Computed values

formula, symmetry, system, theory, remark, result, lab value
SbBN2, Pmmn, on the lattice of AlBN2, LDA, -, density of states within about 0.2 eV of the Fermi level 0.137 states/eV per atom, -
Cs2AgScF6, Fm-3m, on the lattice of Cs2AgGaF6, MACE-MPA-0 (machine-learned potential), -, shear modulus (Hill average) 15.12 GPa; Young's modulus (Hill average) 41.19 GPa; elastic constant C11 66.89 GPa; elastic constant C12 41.17 GPa; elastic constant C44 16.85 GPa; Poisson's ratio (Hill average) 0.362, -
HfMoO5, I4mm, -, HSE06@PBE, -, computed smallest direct gap 2.731 eV, -
TlPbCr2F9, C2/c, -, PBE+U, -, lattice constant a 7.780 Å; lattice constant b 12.77 Å; lattice constant c 7.955 Å; β of the conventional cell 95.70 °, -
GeHf2O6, C222, -, PBEsol, -, volume 21.7 Å³/atom, -
GeTiO4, F-43m, -, PET-OMat-S (machine-learned potential), -, bulk modulus 98 GPa, -
MgFeO2, Pmmm, -, LDA, -, magnetic moment 0.00 μB/atom, -
SiGe, P3m1, at 3 GPa, PBEsol, -, lattice constant a 3.887 Å; lattice constant c 9.511 Å; density 4.032 g/cm³; mean distance to the nearest neighbour 2.363 Å; shortest distance from Ge to its first shell of neighbours 2.379 Å; longest distance from Ge to its first shell of neighbours 2.426 Å, -
Ag4In2SnSb, Pmm2, at 6 GPa, PBE, -, longest distance from Sn to its first shell of neighbours 3.202 Å; change in volume -8.427 %, -
Na2Cu2TeO6, C2/m, +1.5% uniaxial strain along [001], MACE-MPA-0 (machine-learned potential), -, volume 13.3 Å³/atom, "unstrained Na2Cu2TeO6 (C2/m): volume = 12.23 Å³/atom (200 K, diffraction)"
Zn2GeSiN4, P21, -2% uniaxial strain along [100], WC, -, computed band gap 2.42 eV, -
LaTeCl, P4/nmm, -2.4% uniaxial strain along [110], PBEsol, -, volume 27.0 Å³/atom, -
Sn2Si3Ge5, I-4m2, -, MACE-MPA-0 (machine-learned potential), without LO-TO splitting, highest zone-center phonon 304 cm-1, -
Li3Mg3Ag2, Amm2, "+2% biaxial strain in the (001) plane, other dimensions held", PET-OMat-S (machine-learned potential), -, "energy relative to the unstrained cell 3.341 meV/atom; mean in-plane stress, positive in tension 1.431 GPa", -
ZrTi2N3, Immm, -, PBE, -, volume 10.5 Å³/atom, -
MgAgHgSn, F-43m, -, PBEsol, -, volume 21.1 Å³/atom, -
PtNi3Cu2Al4, P3m1, +0.5% biaxial strain in the (10-10) plane, PBEsol, -, lattice constant c 9.859 Å; density 7.351 g/cm³; mean distance to the nearest neighbour 2.393 Å; shortest distance from Pt to its first shell of neighbours 2.528 Å; longest distance from Pt to its first shell of neighbours 2.778 Å; strain normal to the (10-10) plane -0.484 %, -
BaSrTiSnO6, F-43m, -, RPBE, -, computed smallest direct gap 3.234 eV, -
NiCoSi2, P4/mmm, -, PBE, -, volume 11.0 Å³/atom, -
beta-Ge3N4, -, "+2.4% biaxial strain in the (0001) plane, other dimensions held", PW91, -, computed band gap 1.36 eV, -
CuCo2, C2/m, -, EAM (force field), -, lowest optical phonon at the zone centre (negative if imaginary) 121.4 cm⁻¹, -
Cs2CuAlCl6, P-3m1, -, PET-OMAD-S (machine-learned potential), without LO-TO splitting, highest zone-center phonon 348 cm-1, -
CaGa2, P6/mmm, started as P6/mmm, r2SCAN, doubtful: it includes the strain energy of another functional's geometry, formation energy -0.54 eV/atom, "CaGa2 (P63/mmc): formation enthalpy = -116 kJ/mol, or -0.402 eV per atom (give or take 0.05, at 298 K, by liquid-gallium solution calorimetry)"
CoMn, R-3m, -, PBE, doubtful, density of states within about 0.2 eV of the Fermi level 1.651 states/eV per atom; mean Fermi velocity 3.230 10⁵ m/s; largest spin moment on one atom 0.000 μB, -
InGaAl2O6, Cm, -2% biaxial strain in the (010) plane, PBE+D4, -, computed band gap 3.09 eV, -
Fe2C, Pnnm, -1.5% biaxial strain in the (100) plane, PBEsol, -, volume 9.1 Å³/atom, -
Tb3Ni4Ge4, Immm, -, PBE, -, lattice constant a 4.102 Å; lattice constant b 6.717 Å; lattice constant c 13.56 Å, -
CaSn3Se2S2, P4/mmm, -1% biaxial strain in the (001) plane, PBEsol, -, volume 24.4 Å³/atom, -
Pb2TiSnO6, P4mm, -2.4% uniaxial strain along [001], LDA, -, "hole mass (harmonic mean over directions) 0.579 m_e; energy relative to the unstrained cell 3.342 meV/atom; uniaxial stress, positive in tension -3.402 GPa", -
Ba3ZrSn2O9, Cmmm, on the lattice of Ba3ZrTi2O9, PBEsol, doubtful, hole mass (harmonic mean over directions) 1.366 m_e, -
BaPbTi2O6, Pmm2, -3% biaxial strain in the (100) plane, MACE-MPA-0 (machine-learned potential), -, "energy relative to the unstrained cell 9.946 meV/atom; mean in-plane stress, positive in tension -4.137 GPa", -
Sr2ZrRuO6, P4/mbm, -, LDA, -, density of states within about 0.4 eV of the Fermi level 0.364 states/eV per atom; energy relative to the I4/m order 10.87 meV/atom, -